DFT results

At the BLYP level, orthorhombic CdAlAsO [Pca2₁, no. 29] shows a directionally averaged hole effective mass (harmonic mean) of 0.572 m_0.
According to r2SCAN+SOC, tetragonal Be₂ZnSe₂Te [I4̄m2, no. 119] has a directionally averaged hole effective mass (harmonic mean) of 0.309 m_0.
At the PET-OMat-S (machine-learned potential) level, AlB3N3P [R3m] (remark: without LO-TO splitting) shows a top zone-centre optical mode of 1135 cm-1.
According to r2SCAN, tetragonal NaLi₂BrI₂ [I4/mmm, no. 139] (at 4 GPa) has a volumetric change of -13.01 %.
According to r2SCAN, orthorhombic ordered Sc₀.₅In₀.₅N [Pmmn, no. 59] (-1% uniaxial strain along [001]) has a strain energy of 1.258 meV per atom and a longitudinal stress in uniaxial tension (+) or compression (−) of -3.167 GPa.
Experiment gives unstrained SiO2 (P41212) a volume of 14.27 Å³/atom (296 K, diffraction). At the non-SCC DFTB (tight binding) level, low cristobalite (silicon dioxide) (+1% biaxial strain in the (110) plane) shows a volume per atom of 13.8 Å³/atom.
At the r2SCAN level, trigonal silver thallium gallium fluoride (AgTl₂GaF₆) [P3̄m1, no. 164] (remark: without LO-TO splitting) shows a top zone-centre optical mode of 506 cm-1.
According to HSE06, monoclinic barium technetium hydride (Ba₂TcH₇) [Cm, no. 8] (+6.75% shear strain between [001] and [010]) (remark: doubtful: the cell may not be fully relaxed) has a wavenumber of the lowest-lying optical phonon at the Brillouin zone centre (negative if imaginary) of 56.76 cm-1.
According to PET-OMat-S (machine-learned potential), cubic Y₄AsN₃ [Pm3̄m, no. 221] (remark: doubtful: the cell and its end members may not have kept one structure) has an alloy formation enthalpy from the Fm3̄m parent compounds YN and YAs of 397.8 meV per atom.
At the r2SCAN level, trigonal Pb₃HgS₂Te₂ [P3m1, no. 156] shows a volume per atom of 37.1 Å³/atom.
According to PBEsol, K2Li2ZrSe4 [C222] has a directionally averaged hole effective mass (harmonic mean) of 0.848 m_0, a VRH shear modulus G of 7.06 GPa, a Young's modulus E in the Hill approximation of 18.59 GPa, a maximum zone-centre vibrational frequency of the computational cell of 434.8 cm-1, a Hill-averaged Poisson ratio of 0.317 and a vL (polycrystal) of 2.814 km/s.
According to r2SCAN, BaMgIn3 [I-4m2] (-0.5% biaxial strain in the (001) plane) (remark: without LO-TO splitting) has a top zone-centre optical mode of 194 cm-1.
At the r2SCAN level, Ba2HgGe [Fm-3m] (on the lattice of Sr2HgGe) shows a wavenumber of the lowest-lying optical phonon at the Brillouin zone centre (negative if imaginary) of 69.20 cm-1.
At the r2SCAN level, orthorhombic PtPd₂Ga intermetallic [Fmmm, no. 69] shows an electron-phonon interaction constant lambda of 0.493 and an electronic mean free path at T = 300 K of 7.572 nm.
Measurements on CdTiO3 (Pnma) find a band gap of 2.8 eV (powder, diffuse reflectance). At the vdW-DF2 level, orthorhombic cadmium titanium oxide [Cmc2₁, no. 36] shows a computed band-gap energy of 1.84 eV.
At the r2SCAN level, tetragonal Mn₂CoZn intermetallic [P4mm, no. 99] shows a lattice parameter along the a axis of 2.991 angstrom, a cell length c of 6.016 angstrom, a ρ_calc of 7.225 g/cc, a mean nearest-neighbor separation of 2.528 angstrom, a min. Co–1NN distance of 2.460 angstrom and a longest Co–neighbour distance in the first coordination sphere of 3.013 angstrom.
According to rVV10+U+SOC, tetragonal cerium tin oxide (CeSnO₄) [P4/mmm, no. 123] (-4.5% biaxial strain in the (001) plane, other dimensions held) has a strain energy of 78.88 meV per atom and an average in-plane stress (tensile positive) of -24.23 GPa.
According to PBEsol, Sn2CuIn [P4/mmm] (on the lattice of Ag2CuIn) (remark: doubtful) has an avg. Fermi velocity vF of 11.16 10⁵ m/s.
According to PBEsol, orthorhombic ordered Ge₀.₅Si₀.₅O₂ [Cmmm, no. 65] (at 3 GPa) has a volume per atom of 8.6 Å³/atom.
At the PET-MAD-S 1.6 (machine-learned potential) level, tetragonal ordered Cd₀.₈Hg₀.₂S₀.₈Te₀.₂ [I4̄m2, no. 119] shows a formation energy per atom of -0.64 eV atom⁻¹.
At the LDA level, tetragonal rubidium gallium telluride (RbGaTe₂) [I4/mcm, no. 140] shows a formation energy per atom of -0.70 eV atom⁻¹.
At the PBEsol level, trigonal lanthanum yttrium oxide (La₄Y₂O₉) [P3m1, no. 156] (remark: doubtful) shows a me* of 2.08 m_0.
According to PBEsol, rhombohedral nickel platinum fluoride (NiPtF₆) [R3̄, no. 148] (-0.75% biaxial strain in the (10-10) plane) has a largest atomic spin magnetic moment of 1.609 μ_B, a strain energy of 0.405 meV per atom and an average in-plane stress (tensile positive) of -0.717 GPa.
According to HSE06, monoclinic ordered Cd₀.₅Hg₀.₅Se₀.₂₅S₀.₂₅Te₀.₅ [Pm, no. 6] has a formation energy per atom of -0.44 eV atom⁻¹.